DFT results

* Ti2WAl (space group Fm-3m), (331) surface: r²SCAN work function 4.24 eV
* cubic SnTe (tin(II) telluride) (space group P213): HSE06 computed least direct gap 1.25 eV, computed band gap with spin-orbit coupling 1.12 eV [experiment: SnTe (Fm-3m): band gap 0.2 eV; SnTe (NaCl type, Fm-3m): band gap 0.3 eV]
* orthorhombic Co5PaH2 (space group Cmmm): r²SCAN density 9.97 g/cm³, energy above competing phases 154 meV/atom, cohesive energy 4.36 eV/atom, states at Fermi level 0.48 per eV per atom
* orthorhombic GaBeSiN3 (space group Pna21): HSE06 volume 9.2 Å³/atom
* orthorhombic GeO (germanium(II) oxide) (space group P212121), Ga_Ge center: r²SCAN, against HSE06's band edges defect's donor level, below the conduction-band bottom 1.41 eV, defect's deepest level, from the nearer band edge 0.60 eV, dopant acceptor level above the valence-band top 0.60 eV
* TbCrSi (space group Pnma): r²SCAN energy of the cheapest swap of two unlike atoms 2.33 eV
* BaYPt4 (space group R-3m): r²SCAN formation energy -1.01 eV/atom
* RePt (space group R-3m), neutral Pt vacancy: r²SCAN with the RPA's correction energy of a vacancy of Pt with the RPA's correction 2.26 eV